Simulation summary

monoclinic C4H10Cl2N10Zn in C2/c, No. 15, under biaxial strain of +2.4% in the (001) plane by rVV10 => volume 11.2 Å3/atom [measured: unstrained C4H10Cl2N10Zn (C2/c): volume = 11.06 Å³/atom (120 K, diffraction)]
orthorhombic intermetallic Ti3Co5 in Cmmm, No. 65 by GGA-PBEsol => volume 11.8 Å3/atom
hexagonal LuSeH in P-6m2, No. 187 by r²SCAN => volume 15.5 Å3/atom
Pb3Sn2Se5 in I4/mmm, -0.5% biaxial strain in the (001) plane by GGA-PBEsol => volume 27.3 Å3/atom
triclinic C4H5NO4S in P-1, No. 2 by HSE06+D3 => volume 10.1 Å3/atom [measured: volume = 10.29 Å³/atom (150 K, diffraction)]
Co21Ga2B6 in Fm-3m, at 4 GPa by GGA-PBEsol => volume 9.4 Å3/atom
LiAg2TlSe2 in P-3m1 by LDA => volume 20.9 Å3/atom
monoclinic intermetallic Mo4Ru6CoNi in Cm, No. 8, [001] axis strained uniaxially by -0.75% by PET-OMAD-S (machine-learned potential) => volume 13.5 Å3/atom